First-principles data

| compound | symmetry | case | functional | remark | result | measured |
|---|---|---|---|---|---|---|
| In3Ga3As5Sb | No. 25 | In-site Pb (Pb_In) (next to 4 As), 1-in-6 replacement | PET-OMAD-S (machine-learned potential) | - | substitutional energy 1.10 eV | - |
| ErS | No. 225 | - | GGA-PBEsol | not the ground state | magnetic moment 1.12 Bohr magnetons per atom | - |
| Rb2PdPtO4 | No. 6 | neutral O monovacancy (V_O) (site 1 of 2), 32 atoms/cell | r2SCAN-L | doubtful: the average over energy may be far from the value at the Fermi level itself, and can even change the other way | N(E) within ~0.4 eV of EF 0.726 states/eV per atom | - |
| Fe6GaGe | No. 187 | neutral antisite Ge on the Fe sublattice (Ge_Fe) (site 2 of 2), 24 atoms/cell | MS-B86bl | - | N(E) within ~0.4 eV of EF 0.629 states/eV per atom; spin polarisation near the Fermi level -22.81 %; M_tot per cell 39.34 μ_B; largest local magnetic moment (spin contribution) 2.425 μ_B | - |
| CaAu5Ga2 | Immm | - | HSEsol | - | N(E) within ~0.4 eV of EF 0.330 states/eV per atom | - |
| DyRuAsO | No. 129 | - | GGA-PBEsol | - | lattice parameter a 3.991 Å; lattice parameter c 8.004 Å; ρ 9.237 g cm⁻³; mean nearest-neighbor separation 2.328 Å; shortest interatomic contact 2.248 Å | a = 4.022 Å |
| SrIrRhO6 | No. 149 | - | r²SCAN | - | volume per atom 13.9 Å3/atom | - |
| Li2MgIn | Fm-3m | - | GGA-PBEsol | - | volume per atom 18.2 Å3/atom | - |